First-principles data

When BiClF2 (P4/mmm) is calculated with HSE06@PBE, the calculated E$_{g}$ is 2.44 eV.

When a two-dimensional structure of β-gallium selenide (4-layer slab) is calculated with HSE06@PBE, the calculated minimum direct band gap is 1.882 eV. When bulk GaSe (P63/mmc) is measured, the smallest direct gap is 1.97 eV (powder, diffuse reflectance).

We ran PBE0@PBE on Na2Te (Pnma) and found that its calculated minimum direct band gap is 2.984 eV.

We ran r2SCAN on LiTi3S6 (P-3m1) and found that its mean density of states in a window of roughly ±0.4 eV centred on E$_{F}$ is 0.337 states/eV per atom.